Simulation summary

crystal & space group & case & experimental value & theory & remark & result \\
\hline
rhombohedral SiGe & R3m & - & - & DFT-PBE & - & volume 22.1 Å³ per atom \\
tetragonal GeIn2S2Te2 & I-4m2 & - & - & DFT-PBEsol & - & formation energy -0.19 eV per atom \\
monoclinic TaNb3N4 & C2/m & at 10 GPa & - & DFT-r2SCAN & - & calculated band gap 0.00 eV \\
hexagonal PdFe5 & P-6m2 & - & - & EAM (force field) & - & elastic constant C44 34.35 GPa \\
CrNbCN & R3m & - & - & PET-OMat-S (machine-learned potential) & - & lowest optical phonon at the zone centre (negative if imaginary) 165.8 cm⁻¹ \\
cubic perovskite CsZnF3 & - & - & - & SCAN & doubtful & hole mass (harmonic mean over directions) 1.220 m_e \\
rhombohedral ZnSnN2 & R3m & - & - & DFT-PBEsol & - & volume 13.5 Å³ per atom \\
orthorhombic TiVSi4 & Amm2 & -1.2% biaxial strain in the (010) plane & - & DFT-PBEsol & - & longest distance from Si to its first shell of neighbours 3.035 Å; strain normal to the (010) plane 0.977 % \\
trigonal Al2NP & P3m1 & - & - & DFT (LDA) & without LO-TO splitting & highest zone-center phonon 660 cm⁻¹ \\
rhombohedral MgNi4S6 & R-3 & -1.5% uniaxial strain along [0001], other dimensions held & - & DFT-PBEsol & - & density of states within about 0.4 eV of the Fermi level 0.575 states/eV per atom; energy relative to the unstrained cell 2.020 meV/atom; uniaxial stress, positive in tension -2.813 GPa \\
GaAl2BN4 & P3m1 & at 9 GPa & - & DFT-PBEsol & - & lattice constant a 2.973 Å; lattice constant c 9.659 Å; density 4.280 g/cm³; mean distance to the nearest neighbour 1.751 Å; shortest distance from Ga to its first shell of neighbours 1.871 Å; longest distance from Ga to its first shell of neighbours 1.908 Å \\
rhombohedral Li8PbO6 & R-3 & - & - & GLLB-SC & - & calculated band gap 4.70 eV \\
monoclinic SnSi4Ge5 & Cm & - & - & DFT-PBE & - & volume 23.5 Å³ per atom \\
tetragonal AuCl & P42/ncm & - & - & r²SCAN+rVV10 & without LO-TO splitting & highest zone-center phonon 340 cm⁻¹ \\
wurtzite AlAs & - & +3% biaxial strain in the (0001) plane & unstrained AlAs (F-43m): volume 22.67 Å³/atom (diffraction) & rev-vdW-DF2 & - & volume 24.6 Å³ per atom \\
InAlPSb & P3m1 & - & - & DFT-PBE & doubtful: the gap is so narrow that the bands may be crossed or inverted & calculated smallest direct gap 0.104 eV \\
monoclinic SnGe3Si2N8 & Pm & +1.2% biaxial strain in the (001) plane & - & DFT-PBE & - & volume 12.8 Å³ per atom \\
tetragonal In5As3Sb2 & I-4m2 & - & - & DFT-PBEsol & doubtful & shear modulus (Hill average) 22.71 GPa; Young's modulus (Hill average) 59.13 GPa; elastic constant C11 83.49 GPa; elastic constant C12 26.96 GPa; elastic constant C13 39.27 GPa; elastic constant C33 69.37 GPa \\
ZnNSe3 & C2/m & at 3 GPa & - & PBE+D3(BJ) & - & lattice constant a 5.828 Å; lattice constant b 10.05 Å; lattice constant c 6.571 Å; density 5.764 g/cm³; mean distance to the nearest neighbour 2.015 Å; shortest distance from Zn to its first shell of neighbours 2.587 Å \\
orthorhombic RbCoHfF7 & Cmcm & - & - & DFT-r2SCAN & - & magnetic moment 0.30 μB per atom \\
Pb5CdSe6 & C2/m & - & - & SevenNet-0 (machine-learned potential) & - & shear modulus (Hill average) 19.24 GPa; Young's modulus (Hill average) 50.10 GPa; Poisson's ratio (Hill average) 0.302; longitudinal speed of sound in a polycrystal 2.959 km/s; transverse speed of sound in a polycrystal 1.575 km/s; elastic Debye temperature 170.6 K \\
trigonal Co3Cu & P-3m1 & - & - & SCAN & doubtful: it includes the strain energy of another functional's geometry & formation energy 0.03 eV per atom \\
WMoS2Se2 & - & 2D sheet, +3.2% uniaxial strain along a shortest lattice vector & - & DFT-PBE & - & transverse strain in the plane -0.739 % \\
tetragonal BaMgF4 & P4/mmm & - & BaMgF4 (Cmc21): optical gap 9.5 eV (absorption onset from transmission and excitation spectra) & DFT-PBE & - & calculated smallest direct gap 5.439 eV \\
tetragonal Ir3Ag3Sb2 & P4mm & - & - & DFT-PBE & - & density of states within about 0.2 eV of the Fermi level 0.471 states/eV per atom \\
orthorhombic TiWO5 & Pmn21 & at 10 GPa & - & DFT-r2SCAN & - & longest distance from Ti to its first shell of neighbours 1.696 Å; change in volume -5.531 % \\
orthorhombic SnPbHf2O6 & Amm2 & +2% biaxial strain in the (010) plane, other dimensions held & - & HSE06@PBE & - & calculated band gap 3.33 eV \\
trigonal CoIr2Si6 & P-3m1 & +1% uniaxial strain along [1-100] & - & optB86b-vdW & - & volume 14.7 Å³ per atom \\
monoclinic SiGe2Sb4 & P21/m & - & - & DFT-r2SCAN & - & density 4.725 g/cm³; mean distance to the nearest neighbour 2.669 Å; lattice constant a 11.07 Å; lattice constant b 4.134 Å; lattice constant c 11.16 Å; β of the conventional cell 114.7 ° \\
Pb2ZrSnO6 & Pmm2 & - & - & DFT-PBEsol & doubtful: it includes the strain energy of another functional's geometry & formation energy -2.10 eV per atom \\
hexagonal Ti3In2Ga3 & P-6m2 & on the lattice of Sc3In2Ga3 & - & DFT-PBE & - & density of states within about 0.2 eV of the Fermi level 0.910 states/eV per atom \\
rhombohedral Bi2S3 & R-3m & - & - & optB88-vdW & without LO-TO splitting & highest zone-center phonon 253 cm⁻¹ \\